rhombohedral TiSrO3 [R3c, #161] / TASK / theoretical smallest direct gap: 2.986 eV; vs lab value: TiSrO3 (Pm-3m): smallest direct gap 3.85 eV (spectroscopic ellipsometry at room temperature)
monoclinic Ga3InP2As2 [Pm, #6] / HSE06 / theoretical smallest direct gap: 1.114 eV
monoclinic RhBiCl6 [C2, #5] / HSE06+D3(BJ) / theoretical smallest direct gap: 2.894 eV / hole mass (harmonic mean over directions): 2.038 m_e
cubic Cs2Se [Fm-3m, #225], fixed Cs2S cell / CAM-B3LYP / theoretical smallest direct gap: 6.059 eV
ZrMo2O8 [C2/c], -2.25% uniaxial strain along [001], other dimensions held / LC-ωPBE / theoretical smallest direct gap: 10.02 eV
tetragonal SrC2 [P4_2/mnm, #136] / rev-vdW-DF2 / theoretical smallest direct gap: 2.499 eV
CdB2PbO6 [R-3] / GW (G0W0 from r2SCAN) / theoretical smallest direct gap: 3.484 eV
Ca4LaB3O10 [Cm] / evGW0@r2SCAN / theoretical smallest direct gap: 6.893 eV
β-Ga2O3 [C2/m], +1.5% biaxial strain in the (010) plane / HSE06 / theoretical smallest direct gap: 3.972 eV; vs lab value: unstrained Ga2O3 (β, monoclinic, C2/m): smallest direct gap 4.76 eV
trigonal Sn2SrS3 [P-3m1, #164] / TM / theoretical smallest direct gap: 0.471 eV
monoclinic AgYCaSrSe4 [P2/m, #10] / HSE06 / theoretical smallest direct gap: 2.238 eV
CsLi2TeCl [I4mm] / LDA (VWN) / theoretical smallest direct gap: 2.428 eV
rhombohedral BiNaSe2 [R-3m, #166] / HSE06 / theoretical smallest direct gap: 1.923 eV
orthorhombic SnCs2BrI3 [Immm, #71] / r2SCAN+D3(BJ)-ATM / theoretical smallest direct gap: 1.071 eV
cubic RhAsSe [P2_13, #198], pressure: 5 GPa / r2SCAN+D3(BJ) / theoretical smallest direct gap: 1.626 eV
K2CaIBr3 [Cm], +2% uniaxial strain along [010] / HSE06 / theoretical smallest direct gap: 4.704 eV